crystal	symmetry	case	experimental value	method	remark	result
Li2SrGeS4	I-42m	Cl(S), under +0.8% of biaxial strain in the (001) plane, 25% Cl	undoped Li2SrGeS4 (I-42m): band gap = 3.75 eV (powder, optical absorption edge)	r²SCAN	doubtful: it relaxed to a cell whose proportions differ from the given one's by over 8%	computed widest gap near the Fermi level 1.111 eV; computed gap between filled and empty levels 0.566 eV
LiGaSe2	R3m	(11-20) surface plane, 10.1 Å film	-	PBE	-	ionization energy 5.60 eV
hcp Tc	P6_3/mmc	(0001) surface plane, 8.8 Å film	-	PET-OMat-S (machine-learned potential)	-	surface energy 2.12 J/m2
KLaMoO4	P4/nmm	Bi(Mo), 1 in 4	-	HSE06	-	net spin moment of the cell 3.889 μB; largest spin moment on one atom 0.640 μB
SnGe5Se6	Pm	-	-	PBEsol	-	lattice constant a 4.030 Å; lattice constant b 11.93 Å; lattice constant c 5.687 Å
SiS2	Pa-3	(001) surface plane, 11.4 Å film	-	PBEsol	doubtful: the cells may differ in a second way, such as a distortion that only some of them made, so their differences needn't come from the stated change	ionization energy 5.44 eV
LaLuAl2O6	I-42m	-	-	PBE	-	transverse speed of sound in a polycrystal 4.022 km/s; elastic Debye temperature 603.7 K
ordered SnSe0.75S0.25	Pm-3m	-	-	PBEsol	doubtful: the cell and its end members may not have kept one structure	energy of mixing from SnSe and SnS in the Fm-3m structure 10.21 meV/atom
ordered Mg0.25Zn0.75O	P3m1	neutral V(O) (site 1 of 4), 32-atom cell	-	PBEsol	-	mean outward shift of the defect site's first shell of neighbours -0.179 Å; largest shift of a host atom 0.283 Å
geikielite (MgTiO3)	R-3	N substituting for O, 16.7% N	-	LDA	-	net spin moment of the cell 1 μB; largest spin moment on one atom 0.526 μB
ordered Sn0.25Si0.75	Pmn2_1	neutral V(Sn), 32-atom cell, Sn-rich	-	LDA	doubtful: it includes the strain energy of another functional's geometry	formation energy 3.66 eV
CoNi2Cu2	I4/mmm	(110) surface plane, 7.0 Å film	-	PBEsol	-	net magnetic moment 0.57 μB/atom
zinc-blende GaSb	F-43m	(110) surface, 17.6 Å film	-	PBE	-	surface energy 0.45 J/m2
Zn6S2Se3Te	Pm	-	-	LDA	-	computed widest gap near the Fermi level 0.773 eV; computed gap between filled and empty levels 0.773 eV
ordered Sn0.5Si0.5CrSe3	-	2D form	-	PBE	-	net magnetic moment 0.60 μB/atom
MoReS3Te	P3m1	-	-	PBE+D3(BJ)	-	density of states within about 0.4 eV of the Fermi level 0.318 states/eV per atom